DFT results

| formula | space group | system | lab value | functional | remark | result |
|---|---|---|---|---|---|---|
| ZrGeAs | P4/nmm | - | - | r2SCAN+rVV10 | - | net moment 0.00 μB/atom |
| WSeBr | F-43m | - | - | HSE06+D3 | - | calculated band gap 1.88 eV |
| Er4Cu(C2O4)2(HPO3)4(OH)·7H2O | P1 | - | - | r2SCANh | 4f moments left out | net moment 0.00 μB/atom |
| NV⁻ colour centre in diamond with strain components (−0.28%, −0.28%, +0.14%) | - | - | - | Our DFT code (PBE) | - | zero-phonon line 1.902 eV; radiative lifetime 27.7 ns; Stark dipole along z 2.95 D |
| TaSI2 | C2/m | - | - | HSE06+D3 | - | calculated least direct gap 1.52 eV; density 6.50 g/cm³; energy above competing phases 113 meV/atom |
| intermetallic La3Mg3Ni2Au (101) surface | Pnma | spin polarisation off | - | r²SCAN | - | work function 2.73 eV |
| strontium zinc hydride SrZnH4 | I41/a | - | - | r²SCAN | - | volume 12.4 Å³/atom |
| CuS2 | Pnnm | - | CuS2 (P21): volume 15.50 Å³/atom (293 K, diffraction) | r²SCAN | - | volume 16.4 Å³/atom |
| lead zinc fluoride Pb4ZnF10 | Fmm2 | - | - | r²SCAN | - | net moment 0.00 μB/atom |
| intermetallic KLiPt3Ga4 | P4/mmm | - | - | GGA-PBE | - | net moment 0.00 μB/atom |
| Ca2P2Se6 | P21/c | - | - | r²SCAN | - | net moment 0.00 μB/atom |
| four-coordinate vacancy in HfO2 at a relative chemical potential Δμ(O) of −3 eV | - | - | - | VASP (PBEsol, Makov-Payne) | - | depth of the first electron 1.83 eV; relaxation energy of the first electron 1.11 eV; optical depth of the first electron 2.94 eV; binding energy 0.000 eV |